Benchmark for LiMg2Tl (Fm-3m)

### Lattice constant a
| source | value | notes |
|---|---|---|
| DFT-PBE | 7 Å | calculated |
| DFT-r2SCAN | 6.887 Å | calculated |
| lab | 6.837 Å | diffraction |

### Volume
| source | value | notes |
|---|---|---|
| DFT-PBE | 21.45 Å³/atom | calculated |
| DFT-r2SCAN | 20.61 Å³/atom | calculated |
| PBE+D3 | 20.76 Å³/atom | calculated |
| WC | 20.62 Å³/atom | calculated |
| LAK | 21.2 Å³/atom | calculated |
| PET-OMat-S (machine-learned potential) | 21.31 Å³/atom | calculated |
| PET-OMAD-S (machine-learned potential) | 20.52 Å³/atom | calculated |
| lab | 19.97 Å³/atom | diffraction |